According to LDA, A15 Ta3Au (Pm-3n) (-2.4% uniaxial strain along [110]) has an electronic density of states near the Fermi level (within about 0.2 eV) of 1.437 states/eV per atom.
At the PBEsol level, AlCoNiCu (Pmmm) shows an electronic density of states near the Fermi level (within about 0.2 eV) of 0.764 states/eV per atom, an average electron speed at the Fermi level of 2.374 10⁵ m/s, a spin polarization ratio near the Fermi energy of -55.84 %, a G_Hill of 71.08 GPa, an E_Hill of 189.7 GPa and a maximum local spin moment of 0.737 Bohr magnetons.
According to HSE12s, the Ru-Ag-Co-Al compound RuAgCo2Al4 (I4/mmm) has an electronic density of states near the Fermi level (within about 0.2 eV) of 0.191 states/eV per atom, a G_Hill of 112.2 GPa, an E_Hill of 279.1 GPa, a C11 of 331.2 GPa, a C12 of 99.97 GPa and a C13 of 126.0 GPa.
At the PBEsol level, Ag2SnSbSe4 (P2/m) (-3.6% biaxial strain in the (001) plane, other dimensions held) shows an electronic density of states near the Fermi level (within about 0.2 eV) of 0.203 states/eV per atom, an energy relative to the unstrained structure of 31.44 meV per atom and an avg. in-plane stress (+ = tension) of -6.748 GPa.
According to r2SCAN, the Mn-Co compound MnCo3 (P-6m2) has an electronic density of states near the Fermi level (within about 0.2 eV) of 0.858 states/eV per atom, an average electron speed at the Fermi level of 2.720 10⁵ m/s, a spin polarization ratio near the Fermi energy of -66.30 % and a maximum local spin moment of 3.504 Bohr magnetons. Experiment gives Co0.75Mn0.25 (alloy, Fm-3m) an ordered moment of 0.6 μB (for Co, average moment).
According to r2SCAN, La2Sc2HfZrPt4 (C222) has an electronic density of states near the Fermi level (within about 0.2 eV) of 0.771 states/eV per atom, a G_Hill of 27.82 GPa, an E_Hill of 77.08 GPa, a Poisson's ratio (Voigt–Reuss–Hill average) of 0.385, a longitudinal acoustic velocity (polycrystalline average) of 3.816 km/s and a transverse elastic wave velocity in the polycrystal of 1.649 km/s.
According to vdW-DF-C09, the La-Cu-Sn compound La2CuSn6 (Amm2) (+3% biaxial strain in the (001) plane, other dimensions held) has an electronic density of states near the Fermi level (within about 0.2 eV) of 0.323 states/eV per atom.
According to r2SCAN, the Sc-Ir-Pb compound Sc2Ir3Pb2 (R3m) (on the lattice of Sc2Ir3Sn2) has an electronic density of states near the Fermi level (within about 0.2 eV) of 0.308 states/eV per atom.
According to LDA, the V-Cr-Mn compound V2CrMn (P4/mmm) has an electronic density of states near the Fermi level (within about 0.2 eV) of 0.592 states/eV per atom, an average electron speed at the Fermi level of 4.569 10⁵ m/s, a G_Hill of 112.4 GPa, an E_Hill of 296.5 GPa, a C11 of 413.5 GPa and a C12 of 256.2 GPa.
According to r²SCAN+SOC, AuAgGa2 (Cmcm) (on the lattice of AuZnGa2) has an electronic density of states near the Fermi level (within about 0.2 eV) of 0.290 states/eV per atom.
According to optB88-vdW, Ti4InGeN2 (P-6m2) has an electronic density of states near the Fermi level (within about 0.2 eV) of 0.573 states/eV per atom.
According to r2SCAN, titanium germanide (TiGe3) (Cmcm) (on the lattice of ScGe3) has an electronic density of states near the Fermi level (within about 0.2 eV) of 0.421 states/eV per atom.
At the r2SCAN level, the Y-Pt-Zn-Ga compound Y2Pt4ZnGa3 (P-4m2) (-3.6% uniaxial strain along [110]) shows an electronic density of states near the Fermi level (within about 0.2 eV) of 0.397 states/eV per atom, an energy relative to the unstrained structure of 11.22 meV per atom and an axial stress under uniaxial loading (tensile positive) of -5.685 GPa.
At the r2SCAN level, ZnAl2GeO6 (P4/mmm) shows an electronic density of states near the Fermi level (within about 0.2 eV) of 0.159 states/eV per atom.
According to r2SCAN, the Nb-Mo-Ru compound Nb4Mo3Ru (Pmmm) (-1% biaxial strain in the (001) plane) has an electronic density of states near the Fermi level (within about 0.2 eV) of 0.548 states/eV per atom, an energy relative to the unstrained structure of 4.073 meV per atom and an avg. in-plane stress (+ = tension) of -3.770 GPa.
At the r²SCAN+SOC level, MoRh6Ga (P4/mmm) (+1.2% uniaxial strain along [100]) shows an electronic density of states near the Fermi level (within about 0.2 eV) of 0.622 states/eV per atom.
At the LDA level, ordered Mg0.25Cd0.25Hg0.5S (P4mm) shows an electronic density of states near the Fermi level (within about 0.2 eV) of 0.291 states/eV per atom.
At the PBEsol level, BaPd2Si (P63/mmc) shows an electronic density of states near the Fermi level (within about 0.2 eV) of 0.615 states/eV per atom.
According to r2SCAN, magnesium ruthenium cobalt carbide (MgRu2CoC) (P4/mmm) has an electronic density of states near the Fermi level (within about 0.2 eV) of 0.781 states/eV per atom, a G_Hill of 132.8 GPa, an E_Hill of 334.3 GPa, a C11 of 504.5 GPa, a C12 of 102.0 GPa and a C13 of 118.2 GPa.
According to optB86b-vdW+SOC, Heusler MnCo2Sb has an electronic density of states near the Fermi level (within about 0.2 eV) of 0.712 states/eV per atom, a maximum local spin moment of 3.394 Bohr magnetons and a largest single-atom μ_orb (magnitude) of 0.049 Bohr magnetons.
At the PBEsol level, Ti3Ni2Zn (P4/mmm) (+1.5% shear strain between [001] and [110]) shows an electronic density of states near the Fermi level (within about 0.2 eV) of 1.305 states/eV per atom, an energy relative to the unstrained structure of 0.534 meV per atom and a shear stress component of 0.900 GPa.
At the vdW-DF3-opt2 level, the Sc-Co-Cu compound Sc4CoCu3 (Pmm2) shows an electronic density of states near the Fermi level (within about 0.2 eV) of 0.739 states/eV per atom.
According to WC, the Mn-Co compound MnCo (Pm-3m) has an electronic density of states near the Fermi level (within about 0.2 eV) of 0.882 states/eV per atom, an average electron speed at the Fermi level of 3.257 10⁵ m/s, a spin polarization ratio near the Fermi energy of 80.99 % and a maximum local spin moment of 2.683 Bohr magnetons.
According to r2SCAN, the Zr-Ag-Au-In compound Zr2AgAuIn4 (Amm2) has an electronic density of states near the Fermi level (within about 0.2 eV) of 0.438 states/eV per atom.
According to r2SCAN, HfCu2 (I4/mmm) has an electronic density of states near the Fermi level (within about 0.2 eV) of 0.472 states/eV per atom and an average electron speed at the Fermi level of 2.674 10⁵ m/s.
According to r2SCAN, the Mo-Co compound Mo8Co (I4/mmm) has an electronic density of states near the Fermi level (within about 0.2 eV) of 0.717 states/eV per atom, a spin polarization ratio near the Fermi energy of 9.33 %, a G_Hill of 110.7 GPa, an E_Hill of 290.6 GPa, a C11 of 412.9 GPa and a C12 of 178.8 GPa.
According to PBEsol, mercury zinc telluride (Hg2ZnTe3) (P-3m1) (remark: doubtful) has an electronic density of states near the Fermi level (within about 0.2 eV) of 0.481 states/eV per atom.
At the r2SCAN level, Sc4ZnC2Pb (P-6m2) shows an electronic density of states near the Fermi level (within about 0.2 eV) of 0.635 states/eV per atom, a G_Hill of 43.86 GPa, an E_Hill of 112.6 GPa, a C11 of 184.7 GPa, a C12 of 60.08 GPa and a C13 of 37.26 GPa.
According to BEEF-vdW, Cu2CoSn (F-43m) (on the lattice of Au2CoSn) has an electronic density of states near the Fermi level (within about 0.2 eV) of 0.764 states/eV per atom, an average electron speed at the Fermi level of 3.481 10⁵ m/s, a spin polarization ratio near the Fermi energy of -55.58 % and a maximum local spin moment of 1.568 Bohr magnetons.
At the PBEsol level, the U-Ni-Al compound UNi4Al (F-43m) (+1% biaxial strain in the (001) plane) shows an electronic density of states near the Fermi level (within about 0.2 eV) of 1.496 states/eV per atom, an energy relative to the unstrained structure of 1.831 meV per atom and an avg. in-plane stress (+ = tension) of 2.171 GPa.
According to v2-sregTM, AlB2-type titanium diboride has an electronic density of states near the Fermi level (within about 0.2 eV) of 0.134 states/eV per atom.
According to HSE12s, the Mn-Ir-Co-Pb compound MnIrCoPb (F-43m) (on the lattice of MnIrCoGe) has an electronic density of states near the Fermi level (within about 0.2 eV) of 0.289 states/eV per atom, a spin polarization ratio near the Fermi energy of 1.48 % and a maximum local spin moment of 4.116 Bohr magnetons.